Calculated properties

Task: estimate the BEEF-vdW result for Hg1 In2 Te4 (space group I-42m).
Answer: atomic volume 37.9 Å³/atom
Experimentally, Hg1 In2 Te4 (I-4) has a volume of 33.81 Å³/atom (diffraction).

Q: What does PBE0 give for Li (space group Im-3m)?
A: The atomic volume is 20.7 Å³/atom.
As measured, Li (Im-3m) has a volume of 21.63 Å³/atom (293 K, diffraction).

Q: What does r2SCANh give for tetragonal cadmium diphosphide?
A: The atomic volume is 23.3 Å³/atom.
Measurements on it find a volume of 23.04 Å³/atom (diffraction).

Q: What does DFT (PBE) give for 1T-ZrS2 (space group P-3m1)?
A: The atomic volume is 26.5 Å³/atom.